Crystal & Symmetry & System & Functional & Remark & Result & experiment \\
\hline
Pd2LiBi & Fm-3m & - & SCAN & - & theoretical bandgap 0.00 eV & - \\
MoO3 (molybdenum trioxide) & - & two-dimensional crystal, uniaxial strain of -0.5% in the sheet plane, transverse to the shortest primitive vector & DFT (PBE) & - & CBM depth below vacuum 6.64 eV & - \\
Li2TaNbO6 & C2 & +2% uniaxial strain along [010], other dimensions held & DFT (PBE) & - & theoretical bandgap 3.79 eV & - \\
Rb4RhAuC4 (rubidium rhodium gold carbide) & P-3m1, no. 164 & - & DFT (PBE) & - & theoretical minimum direct energy gap 0.640 eV & - \\
NbTaLiNaO6 & C2, no. 5 & - & WC & doubtful & electron band mass 3.13 m₀ & - \\
ordered ZnSe0.5Te0.5 & P3m1, no. 156 & +3% strain along the [0001] axis, no transverse cell relaxation & Stillinger-Weber (force field) & without LO-TO splitting & ω_max(Γ) 306 cm^-1 & - \\
cubic perovskite cesium cadmium chloride & - & - & PET-OMat-S (machine-learned potential) & - & bulk modulus B_0 29 GPa & - \\
NbMo3N4 (niobium molybdenum nitride) & P-3m1, no. 164 & - & PET-OMAD-S (machine-learned potential) & - & elastic tensor component C44 269.9 GPa & - \\
Ag2S (silver sulfide) & Cmcm, no. 63 & Cmc2₁ starting structure & MACE-MPA-0+D3(BJ) (machine-learned potential) & doubtful: it relaxed to a cell whose proportions differ from the given one's by over 8% & heat of formation -0.07 eV per atom & Ag2S (alpha orthorhombic, P21/c): formation enthalpy -32.59 kJ/mol \\
Rb2MnSe2 & Ibam & - & DFT (PBE) & - & distance from manganese to the furthest atom in its first coordination sphere 2.576 Å & - \\
antiperovskite Ca3NBi & Pm-3m, no. 221 & - & GW (G0W0@PBE) & - & theoretical bandgap 0.83 eV & - \\
ZnGeN2 & P-6m2 & - & optB86b-vdW & - & average volume per atom 13.2 Å³/atom & ZnGeN2 (Pna21): volume 11.40 Å³/atom (diffraction) \\
CrMnSb2 (chromium manganese antimonide) & Pnnm, no. 58 & - & DFT (PBEsol) & - & density of electronic states g(E) within roughly 0.2 eV on either side of the Fermi level 0.566 states/eV per atom; near-E_F spin polarization -4.52 %; max. atomic spin moment m_s 2.893 Bohr magnetons & - \\
ScTaO4 & I-4m2 & - & WC & - & heat of formation -3.23 eV per atom & - \\
ordered InP0.5As0.5 & P-4m2, no. 115 & - & rSCAN & - & average volume per atom 27.1 Å³/atom & - \\
ZrNCl (zirconium nitride chloride) & - & two-dimensional crystal, +2.4% in-plane biaxial strain & CHGNet 0.3.0 (machine-learned potential) & without LO-TO splitting & ω_max(Γ) 429 cm^-1 & - \\
CoNi3Ge2Si2 & Pm & - & PET-OMat-S (machine-learned potential) & without LO-TO splitting & ω_max(Γ) 391 cm^-1 & - \\
Li4BaN2 (lithium barium nitride) & I41/amd, no. 141 & biaxially strained by -0.5% in the (110) plane & DFT (PBEsol) & doubtful & hole eff. mass (directional harmonic avg.) 1.961 m₀ & - \\
NbLiNCl & P-6m2, no. 187 & biaxially strained by +1.6% in the (0001) plane & optB86b-vdW & - & density of electronic states g(E) within roughly 0.2 eV on either side of the Fermi level 0.555 states/eV per atom & - \\
Mg2CdZn3O6 & Cm & -2.25% uniaxial strain along [001] & r²SCAN+D3(BJ) & - & average high-frequency dielectric constant 3.876; isotropically averaged refractive index n(λ → ∞) 1.969 & - \\
RuAsP & Pmn21, no. 31 & -2.25% [001] uniaxial strain & PET-MAD-S 1.6+D3(BJ) (machine-learned potential) & - & frequency of the lowest Γ-point optical mode (negative values denote imaginary frequencies) 127.4 cm^-1 & - \\
ordered Ta0.5Nb0.5Si & R-3m, no. 166 & at 5 GPa & DFT (PBEsol) & - & density of electronic states g(E) within roughly 0.2 eV on either side of the Fermi level 0.624 states/eV per atom & - \\
Hg6SSe5 & P3m1, no. 156 & - & PET-OMat-S (machine-learned potential) & - & elastic tensor component C44 13.15 GPa; Poisson's ratio (Hill) 0.340; longitudinal sound speed in the polycrystalline material 2.864 km s⁻¹; polycrystalline shear wave velocity 1.410 km s⁻¹; Debye temperature (elastic) 151.4 K & - \\
TiCl2 (titanium dichloride) & P-3m1, no. 164 & - & DFT-LDA & - & density of electronic states g(E) within roughly 0.2 eV on either side of the Fermi level 0.626 states/eV per atom; mean Fermi velocity ⟨v_F⟩ 2.843 10⁵ m/s; max. atomic spin moment m_s 0.000 Bohr magnetons & - \\
Ag3Zn3Sn2 & Pmm2 & - & DFT (PBE) & - & lattice constant a 4.495 Å; cell parameter along the b axis 5.963 Å; unit-cell parameter c 5.817 Å; density 8.064 g cm⁻³; ⟨d_NN⟩ 2.834 Å; shortest bond length from Ag to its first coordination sphere 2.747 Å & - \\
NbSiC2 & P-4m2, no. 115 & - & MACE-MPA-0 (machine-learned potential) & - & bulk modulus B_0 143 GPa & - \\
Mg2CdSn5O8 & Pm & at 2 GPa & PBE+D3(BJ) & - & theoretical bandgap 0.00 eV & - \\
CaAl2Ge2 (calcium aluminum germanide) & P-3m1, no. 164 & - & DFT (PBE) & - & average volume per atom 22.1 Å³/atom & volume 21.68 Å³/atom (293 K, diffraction) \\
Ni-Sn-Bi compound Ni2SnBi & P-6m2, no. 187 & - & r2SCAN meta-GGA & - & lattice constant a 4.020 Å; unit-cell parameter c 15.47 Å; density 10.24 g cm⁻³; ⟨d_NN⟩ 2.591 Å; shortest bond length from Sn to its first coordination sphere 2.610 Å; distance from tin to the furthest atom in its first coordination sphere 2.658 Å & - \\
Ta-Os-Al compound TaOs2Al & Fm-3m, no. 225 & at the lattice parameters of VOs2Al & DFT-LDA & - & frequency of the lowest Γ-point optical mode (negative values denote imaginary frequencies) 204.3 cm^-1 & - \\
NaLiTa2O6 (sodium lithium tantalum oxide) & R3, no. 146 & +0.75% [0001] uniaxial strain & DFT (PBE) & - & strain-induced change in total energy 0.333 meV atom⁻¹; axial stress under uniaxial loading (tensile positive) 1.402 GPa & - \\
fluorite-type Sn2Pt & - & - & MS2 & - & average volume per atom 22.1 Å³/atom & volume 22.19 Å³/atom (diffraction) \\